First-principles data

formula, symmetry, experiment, theory, result
GeB4O8, C2/c, -, r2SCAN+rVV10, volumetric mass density 2.97 g/cm³; formation energy with respect to competing phases 55 meV atom⁻¹; E_coh 6.37 eV atom⁻¹
Sr3MgHfO6 (strontium magnesium hafnium oxide), R-3c, -, DFT (r2SCAN), volume per atom 14.4 Å3/atom
beta-Ag2Te, P2_1/c, -, r2SCAN+rVV10, formation energy with respect to competing phases -47 meV atom⁻¹
LiPd5Zn4 intermetallic, P4/mmm, -, DFT (r2SCAN), volumetric mass density 9.68 g/cm³; formation energy with respect to competing phases 23 meV atom⁻¹; E_coh 3.37 eV atom⁻¹; DOS at EF 0.22 per eV per atom
Y2Cu2O5 (yttrium copper oxide), C2/c, "Y2Cu2O5 (Pna21): formation enthalpy = -2210 kJ/mol (powder, 298.15 K)", DFT (r2SCAN), formation enthalpy -2.41 eV atom⁻¹
ordered Cs0.5Rb1.5HgF2, P4mm, -, DFT (r2SCAN), formation enthalpy -2.24 eV atom⁻¹
K4PdP2Cl2, Ima2, -, r2SCAN+rVV10, formation energy with respect to competing phases 55 meV atom⁻¹
CaCO3, Pna2_1, -, DFT (r2SCAN), net magnetization 0.00 Bohr magnetons per atom